Calculated properties

AlBP2 (P-3m1), at 8 GPa
functional: PBE
theoretical VBM–CBM gap: 0.00 eV

Bi2Se2Te, sheet, -0.75% biaxial strain in its plane
functional: HSE06@PBE
theoretical VBM–CBM gap: 1.65 eV

V₂O₅ (C2/c), keeping the Ta₂O₅ lattice
functional: GLLB-SC
theoretical VBM–CBM gap: 2.52 eV
observed: unstrained V2O5 (Pmmn): optical gap 2.31 eV (powder, diffuse reflectance)

Rb2CaZnF6 (P4/mmm)
functional: LDA
theoretical VBM–CBM gap: 5.10 eV

cubic LaAlO3 (Pm-3m), at 2 GPa
functional: PBE
theoretical VBM–CBM gap: 3.57 eV
observed: LaAlO3 (perovskite, R-3c) at ambient pressure: band gap 5.6 eV

K2SrH2Cl2 (P4/mmm), at 4 GPa
functional: HSE06@PBE
theoretical VBM–CBM gap: 3.71 eV

MgGeN₂ (R3m)
functional: GW (G0W0 from PBE)
theoretical VBM–CBM gap: 1.34 eV
observed: MgGeN2 (Pna21): band gap 4.28 eV (film, optical transmittance)

Y2Sc3InN6 (C2/m)
functional: PBE0
theoretical VBM–CBM gap: 2.50 eV

Mo
functional: PBEsol
theoretical VBM–CBM gap: 0.00 eV
observed: band gap 0 eV (a metal, no gap)

Ge₂HfZrO₆ (R3m)
functional: PBEsol
theoretical VBM–CBM gap: 3.52 eV

ZnSnO₃ (Cm)
functional: LDA+U
theoretical VBM–CBM gap: 0.74 eV
observed: ZnSnO3 (phase not stated): band gap 3.5 eV (1e+20 carriers per cm³)

CuGaO₂ (P3m1), under an applied pressure of 4 GPa
functional: RPBE+D3
theoretical VBM–CBM gap: 0.00 eV
observed: CuGaO2 (delafossite) at ambient pressure: optical gap 3.6 eV (direct absorption edge)